Cu2C5NH4SCl (Pc): calculated and measured properties

Volume. Calculations give 12.39 Å³/atom with r²SCAN. Measurements give 12.55 Å³/atom (298 K, diffraction).